Computed values

SrMgZn₃Se₅ [P2₁3] / r2SCAN+rVV10 / computed band gap: 2.21 eV
BaSc₃GeN₂ [I4/mmm] / r²SCAN / density: 4.65 g/cm^3 / atomisation energy per atom: 5.40 eV atom⁻¹ / density of states at the Fermi level: 0.159 per eV per atom
WIrAl [F-43m], (100) surface / r²SCAN / surface energy per unit area: 2.81 J/m2
La₂TeO₆ [P321] / r2SCANh / computed band gap: 4.59 eV; vs lab value: La2TeO6 (P212121): optical gap = 4.3 eV (roughly, at an unstated temperature, from a diffuse-reflectance Tauc plot, on a powder)
Li₂Ca₂MgSn₂Te₆ [R3m] / r²SCAN / G: 23 GPa / tensile modulus: 59 GPa
Zr₆O₁₁ [Pmm2] / r²SCAN / V/N: 11.9 Å^3/atom
Cs₄NiPtAs₄ [C2/m] / r²SCAN / V/N: 33.4 Å^3/atom
Ti₂TaO₂N [P-6m2], (21-30) surface / r²SCAN (remark: perhaps lowered by a distortion) / surface energy per unit area: 2.07 J/m2
TaMo₂Te₄ [P-1] / r²SCAN / computed band gap: 0.00 eV
Co3B [Pnma] / r²SCAN / net spin moment: 1.06 μB per atom; vs lab value: saturation moment per atom = 0.84 μB (Fe3C type, bulk magnetic measurements)
Zr15WO9N16 [R3], (11-20) surface / r²SCAN / surface energy per unit area: 1.55 J/m2
CsPt₂Zn₃ [Cmcm] / r²SCAN / density: 9.23 g/cm^3 / energy above the convex hull of competing phases: 27 meV per atom / atomisation energy per atom: 3.19 eV atom⁻¹ / density of states at the Fermi level: 0.24 per eV per atom
Sr₁₂PbBi₅PtSc₅O₃₆ [P1] / r2SCANh / formation energy: -2.51 eV atom⁻¹
KNa₁₁Rh₆F₃₆ [P3] / r2SCANh (remark: the magnetic order is undecided) / largest local moment: 0.60 Bohr magnetons / Js: 0.00 T / ferromagnetic stabilization energy relative to the lowest competing magnetic order: -1 meV per magnetic atom
Hf₅NbSi₁₀As₂ [P2₁/m] / r²SCAN / net spin moment: 0.00 μB per atom
Rh2Ag3Zn3 [Pmma] / r²SCAN / formation energy: -0.23 eV atom⁻¹
Ca3SiO [Pm-3m] / PBEsol / V/N: 20.2 Å^3/atom; vs lab value: Ca3SiO (Pnma): volume = 20.98 Å³/atom (diffraction)
CsPt₃In₅Ga [Pmmn], (001) surface / r2SCAN+rVV10 / work function Φ: 1.84 eV
Sc₃TaN₄ [Cmmm] / r²SCAN (remark: 100% if the elements aren't told apart) / fraction of the Wulff shape covered by the predominant {hkl} family: 68 %
Hf₅Sb₃As [P6₃/mcm] / r²SCAN / G: 54.8 GPa / tensile modulus: 144 GPa
Sc₃Ti₃N₅ [Pmmm] / r²SCAN / bulk modulus K: 216 GPa
Ac3CuSiSe7 [P63] / r2SCAN+rVV10, without spin-orbit coupling, averaged at 300 K, over all directions / ⟨mh*⟩: 2.63 m0
Nb₁₁ReSi₂₄ [C222] / r²SCAN / G: 153 GPa / tensile modulus: 361 GPa
WO3 [I-42d] / r²SCAN / V/N: 16.8 Å^3/atom; vs lab value: WO3 (P21/c): volume = 13.24 Å³/atom (diffraction)
Ruddlesden-Popper Sr2TiO4 [I4/mmm] / r2SCAN+rVV10 / formation energy: -3.42 eV atom⁻¹; vs lab value: formation enthalpy = -2288 kJ/mol (298 K, Kubaschewski's thermochemical tables)
TaNi5Te2 [I4/mmm], (001) surface, no spin / r2SCAN+D4 / work function Φ: 4.12 eV
Ba₂Ni₂Sn₃Sb [Pmma] / r²SCAN / net spin moment: 0.00 μB per atom
YAg₂In [Fm-3m] / r²SCAN / bulk modulus K: 85 GPa
Cs₂LuYSi₂S₈ [P2₁] / a calculation of Ce³⁺'s light (PBEsol ΔSCF and a learned potential's force constants) / width of each of the two Ce³⁺ emission bands at 300 K: 226 meV
Sc3Hf6Co8 [I4/mmm] / r²SCAN / bulk modulus K: 116 GPa
BaCHF₂ [P-3] / HSE06 / computed min. direct gap: 4.94 eV / computed E_gap with SO coupling: 4.94 eV
ZnAl₄Se₃ [Pmn2₁] / r2SCAN+rVV10 / net spin moment: 0.00 μB per atom